DFT results

BaCu2S2 (I4/mmm) (+3% biaxial strain in the (001) plane) was studied in DFT (PBEsol) (remark: doubtful), where its strain component in the direction normal to (001) equals -2.489 %.
Al₂BAs₃ (P3m1) (applied [11̄00]–[0001] shear of +2.4%) was studied in PET-MAD-S 1.6 (machine-learned potential), where its elastic strain energy equals 1.432 meV/atom and its σ_shear equals 1.050 GPa.
Within PET-OMAD-S (machine-learned potential), ordered Hg₀.₅Zn₀.₅Se (P3m1) is found to have a ΔHf of -0.41 eV per atom.
NaCl-type strontium monoselenide ((001)-plane biaxial strain: -3%) was studied in WC, where its V/N equals 28.2 Å³/atom. Experiment gives unstrained SrSe (Fm-3m) a volume of 30.23 Å³/atom (diffraction).